Calculated properties

* ThPd2Si2 (space group I4/mmm), +2.4% biaxial strain in the (001) plane, other dimensions held: DFT (r2SCAN) (remark: without LO-TO splitting) highest optical phonon frequency at Γ 375 cm^-1
* Al2Cu (space group P-3m1, trigonal), uniaxial strain ∥ [1-100]: +1%: revPBE (remark: without LO-TO splitting) highest optical phonon frequency at Γ 341 cm^-1
* cubic zinc(II) sulfide, (001) in-plane biaxial strain of +0.5%: CHGNet 0.3.0 (machine-learned potential) lowest zone-center optical phonon frequency (negative if imaginary) 228.7 cm^-1
* TiNbMo2 (space group C2/m): PET-OMat-S (machine-learned potential) formation energy from the elements -0.06 eV atom⁻¹
* TiV3O8 (space group C2/m, monoclinic), +0.75% [100]/[010] shear strain: DFT-PBEsol average nearest-neighbor distance ⟨d_NN⟩ 1.902 Å, shortest O nearest-neighbour distance 1.890 Å, maximum first-shell O–neighbour separation r_max 1.965 Å
* Ge4Si3C (space group Pm): DFT-PBE formation energy from the elements 0.30 eV atom⁻¹
* CaTiO3 (calcium titanium oxide) (space group R-3, rhombohedral): PET-OMAD-S+D3(BJ) (machine-learned potential) volume per atom 11.6 Å³/atom; vs observed: CaTiO3 (Pnma): volume = 11.18 Å³/atom (diffraction)
* Ca2In2O5 (space group Pmm2, orthorhombic): DFT (r2SCAN) (remark: doubtful) harmonic mean of the directional hole effective masses 1.466 m_0
* TiVMoN3 (space group P3m1): DFT (r2SCAN) density of states N(E) averaged over approximately E_F ± 0.2 eV 0.499 states/eV per atom
* CoNi3Si8 (space group Pmmm, orthorhombic), (001) in-plane biaxial strain of -1.5%: DFT (r2SCAN) maximum first-shell Ni–neighbour separation r_max 2.333 Å, strain perpendicular to the (001) plane 0.990 %
* TeO3 (tellurium trioxide) (space group R-3c, rhombohedral), under 15 GPa: DFT-PBE (remark: doubtful) calculated bandgap 1.60 eV; vs observed: TeO3 (VF3-type rhombohedral (phase I, beta-TeO3), R-3c) at ambient pressure: band gap = 3.25 eV (powder)
* TiVCo2 (space group Pmm2, orthorhombic): SevenNet-0 (machine-learned potential) volume per atom 12.5 Å³/atom
* NiAuSn8 (space group C222), +1% biaxial strain in the (001) plane: DFT-PBE density of states N(E) averaged over approximately E_F ± 0.2 eV 0.451 states/eV per atom, half-trace of the in-plane stress tensor (compression negative) 0.910 GPa
* YFe3NiC (space group P6/mmm): DFT-PBE largest local magnetic moment (spin contribution) 1.620 Bohr magnetons
* Au3In2Sn (space group C2/m, monoclinic): DFT (r2SCAN) (remark: doubtful: it includes the strain energy of another functional's geometry) formation energy from the elements -0.09 eV atom⁻¹
* GeZnO2 (space group Cmmm): rSCAN electron effective mass m* 0.33 m_0
* CdZn3S2Te2 (space group Amm2, orthorhombic), Imm2 configuration: Stillinger-Weber (force field) volume per atom 25.3 Å³/atom
* InCrV2O8 (space group C2/m, monoclinic): PET-OMat-S (machine-learned potential) lowest zone-center optical phonon frequency (negative if imaginary) 130.3 cm^-1
* Hf2NbCN2 (space group P-3m1, trigonal): DFT (r2SCAN) formation energy from the elements -1.49 eV atom⁻¹
* GeSi3O8 (space group C2/m), +3% biaxial strain in the (100) plane, other dimensions held: rigid-ion Morse (force field) E_strain 33.85 meV per atom, half-trace of the in-plane stress tensor (compression negative) 19.68 GPa
* HgSnS2 (space group R3m): HSE06@PBE calculated smallest direct gap 1.094 eV
* Ag2ClBr (space group Amm2, orthorhombic): HSE06@PBE calculated bandgap 1.59 eV
* AlCl3, sheet, +2% biaxial strain in its plane: DFT (r2SCAN) lowest zone-center optical phonon frequency (negative if imaginary) 110.2 cm^-1
* PbSi4C5 (space group P3m1, trigonal): PET-OMat-S (machine-learned potential) bulk modulus 168 GPa
* Pb2SnNb3O9 (space group P4/mmm, tetragonal): MACE-MPA-0 (machine-learned potential) elastic stiffness c44 35.40 GPa, polycrystalline Poisson's ratio ν (Hill average) 0.381, aggregate compressional wave velocity V_P 5.728 km/s, polycrystalline shear wave velocity 2.508 km/s, θ_D from the mean sound velocity 350.3 K
* WNbS4 (space group P-6m2, hexagonal), at the lattice parameters of WVS4: DFT (LDA) calculated bandgap 0.00 eV
* Sn2NTe (space group Pmm2, orthorhombic): DFT (LDA) calculated bandgap 0.00 eV
* ZrO2 (zirconium oxide) (space group P42/nmc, tetragonal), (110) in-plane biaxial strain of +0.75%: DFT-PBEsol volume per atom 11.2 Å³/atom; vs observed: unstrained ZrO2 (P42/nmc): volume = 11.13 Å³/atom (diffraction)
* GaBSb2 (space group P-4m2, tetragonal), under 4 GPa: PET-OMat-S (machine-learned potential) volume per atom 22.6 Å³/atom
* monoclinic hafnium dioxide (space group P21/c, monoclinic), (010) in-plane biaxial strain of +1%: PET-OMAD-S (machine-learned potential) volume per atom 11.5 Å³/atom; vs observed: unstrained HfO2 (P21/c): volume = 11.53 Å³/atom (diffraction)
* YbH2 (space group Pnma), -1% uniaxial strain along [100]: DFT-PBEsol (remark: without LO-TO splitting) highest optical phonon frequency at Γ 1235 cm^-1
* MgCr3O7 (space group R-3, rhombohedral): PBE+U largest local magnetic moment (spin contribution) 2.220 Bohr magnetons